Computed values

* Zr$_{2}$SbAs$_{3}$S$_{12}$ (No. 6): PET-MAD-S 1.6 (machine-learned potential) volume 28.7 Å³ per atom
* Ti$_{4}$CoNi$_{3}$Si$_{4}$ (No. 6), +2% equibiaxial strain in (001): DFT-LDA volume 12.7 Å³ per atom
* marcasite-type ruthenium diantimonide: PET-MAD-S 1.6 (machine-learned potential) volume 21.6 Å³ per atom [observed: volume 21.05 Å³/atom (diffraction)]
* CaBGeC (No. 129): MACE-MPA-0 (machine-learned potential) volume 15.0 Å³ per atom